Task: estimate the HSE06 hybrid DFT result for the gallium aluminum nitride Ga₂AlN₃ [#156] (-1% biaxial strain in the (0001) plane).
Answer: calculated band-gap energy 3.86 eV
Experiment gives Ga2AlN3 (alloy, P63mc) a band gap of 4.09 eV (film, photoluminescence peak).

Task: estimate the PET-OMat-S (machine-learned potential) result for the magnesium titanium nitride MgTi₂N [#12] (remark: doubtful).
Answer: heat of formation -0.95 eV atom⁻¹